Calculations on BaScIr6Si4 (P6/mmm) with PBEsol yield a ΔHf of -0.7 eV atom⁻¹. With LDA, we obtain for Ca3SnI8 (P3m1) (+0.5% biaxial strain in the (0001) plane) an atomic volume of 38 Å^3/atom. With PBEsol+SOC, we obtain for a 2D slab of InGaTe2 (remark: doubtful) an ionization energy of 5.1 eV. Calculations on InN with PBEsol yield a ρ of 6.887 g/cm3, a ⟨dNN⟩ of 2.159 Å, a lattice parameter along the a axis of 3.541 Å, a cell parameter along the c axis of 5.721 Å and an average distance from the In site to its 4 nearest neighbors of 2.161 Å. As measured, it has a density of 6.81 g/cm³ (wurtzite, 300 K) and a = 3.545, c = 5.703 Å (wurtzite). Calculations on rutile SnO2 (P42/mnm) (+3% biaxial strain in the (001) plane) with LDA (remark: without LO-TO splitting) yield a highest Γ-point phonon frequency of 704 cm⁻¹. In the lab, unstrained SnO2 (P42/mnm) shows a highest zone-centre phonon of 781 cm⁻¹ (Raman). With RPBE, we obtain for VZrTiN3 (P3m1) (+4.5% shear strain between [11-20] and [0001]) a computed Eg of 0.0 eV. Calculations on FeCoB (Fmmm) with MACE-MPA-0 (machine-learned potential) yield an atomic volume of 9 Å^3/atom. Calculations on Ga4P2AsSb (R3m) (on the lattice of In4P2AsSb) with MACE-MPA-0 (machine-learned potential) yield an incompressibility of 16 GPa. With HSE06@PBE, we obtain for GeSiO4 (P21) (+2.25% shear strain between [001] and [010]) a computed Eg of 5.9 eV. With PBE, we obtain for BIBO (BiB3O6) (-2.4% uniaxial strain along [001]) (remark: doubtful: it relaxed to a cell whose proportions differ from the given one's by over 8%) an atomic volume of 12 Å^3/atom. In experiments on unstrained BiB3O6 (C2), the volume is 11.13 Å³/atom (diffraction). Calculations on HfZrN2 (Amm2) with PBEsol yield a lattice parameter along the a axis of 5.415 Å, a unit-cell edge length b of 3.144 Å, a cell parameter along the c axis of 5.445 Å, a ρ of 10.67 g/cm3 and a ⟨dNN⟩ of 2.260 Å. Calculations on SbSe3 (P4/mmm) (on the lattice of AgSe3) with PBEsol yield an incompressibility of 115 GPa.